Calculated properties

1. Cu<sub>3</sub>NbSe<sub>3</sub>Te (R3m): DFT (r2SCAN) lattice constant a 8.189 Å, lattice constant c 9.769 Å
2. Ca3Pt4Ga4 (I-42m), Al substituting for Ga, 1 in 12: DFT (r2SCAN) lattice constant a 7.700 Å, lattice constant c 7.697 Å, mean distance from the doped site to its 4 nearest neighbours 2.460 Å, change in volume per atom -0.034 %
3. Mg<sub>2</sub>Sc<sub>6</sub>CO (Fm-3m): DFT (r2SCAN) lattice constant a 9.098 Å
4. Pd<sub>2</sub>Au<sub>5</sub>Ag<sub>2</sub>, film, in (001) orientation,, about 8 Å thick (on the ordered crystal's own axes): DFT (PBEsol) lattice constant a 4.052 Å, lattice constant b 8.962 Å, mean distance to the nearest neighbour 2.745 Å, height between the outermost atoms 6.820 Å
5. GaAl<sub>3</sub>P<sub>3</sub>Sb (P3m1), point defect Sn<sub>Ga</sub>, 1 in 4: DFT (r2SCAN) lattice constant a 4.015 Å, lattice constant c 13.14 Å, mean distance from the doped site to its 4 nearest neighbours 2.575 Å, change in volume per atom 1.861 %
6. BePbZn<sub>6</sub>S<sub>8</sub> (Cm): DFT (r2SCAN) lattice constant a 25.52 Å, lattice constant b 3.791 Å, lattice constant c 6.753 Å
7. CdGeP<sub>2</sub> chalcopyrite, point defect Nb<sub>Ge</sub>, 1 in 8: hybrid DFT (HSE06) lattice constant a 5.761 Å, lattice constant c 10.95 Å, mean distance from the doped site to its 4 nearest neighbours 2.408 Å, change in volume per atom 1.004 %
8. Ca<sub>2</sub>CuN<sub>2</sub> (I4/mmm): DFT (r2SCAN) lattice constant a 3.531 Å, lattice constant c 12.28 Å
9. Ba<sub>3</sub>MnGe<sub>2</sub>O<sub>8</sub> (P-3m1): DFT (r2SCAN) lattice constant a 5.778 Å, lattice constant c 7.424 Å
10. GaP (P4<sub>2</sub>/mnm), point defect As<sub>P</sub>, 1 in 16: DFT (r2SCAN) lattice constant a 6.671 Å, lattice constant c 3.866 Å, mean distance from the doped site to its 4 nearest neighbours 2.434 Å, change in volume per atom 0.826 %
11. SrPd<sub>2</sub>Ge<sub>2</sub> (I4/mmm), point defect Ta<sub>Sr</sub>, 1 in 5: DFT (r2SCAN) lattice constant a 4.338 Å, lattice constant c 10.18 Å, mean distance from the doped site to its 18 nearest neighbours 3.379 Å, change in volume per atom -3.791 %
12. RbIn<sub>5</sub>S<sub>8</sub> (C2/m), point defect As<sub>S</sub> (site 2 of 4), 6.25% As: DFT (r2SCAN) lattice constant a 19.52 Å, lattice constant b 3.858 Å, lattice constant c 9.397 Å, mean distance from the doped site to its 5 nearest neighbours 2.863 Å, change in volume per atom 2.042 %
13. Rb<sub>2</sub>SbF<sub>5</sub> (Cmcm): hybrid DFT (HSE06) lattice constant a 6.491 Å, lattice constant b 14.50 Å, lattice constant c 6.829 Å
14. ZrAu<sub>3</sub> (Pmmn): DFT (r2SCAN) lattice constant a 4.842 Å, lattice constant b 6.130 Å, lattice constant c 4.922 Å; vs experimental value: a = 4.802 Å (polycrystal, X-ray Rietveld refinement, on the paper's own axes)
15. PdSnS4 (P2/m), Ag substituting for Pd, 25% Ag: r²SCAN+D3(BJ) lattice constant a 5.353 Å, lattice constant b 3.641 Å, lattice constant c 6.278 Å, mean distance from the doped site to its 6 nearest neighbours 2.640 Å, change in volume per atom -0.658 %
16. chalcopyrite ZnSiP<sub>2</sub> (I-42d), point defect Cl<sub>P</sub>, 1 in 16: DFT (r2SCAN) lattice constant a 5.378 Å, lattice constant c 10.64 Å, mean distance from the doped site to its 4 nearest neighbours 2.644 Å, change in volume per atom 1.866 %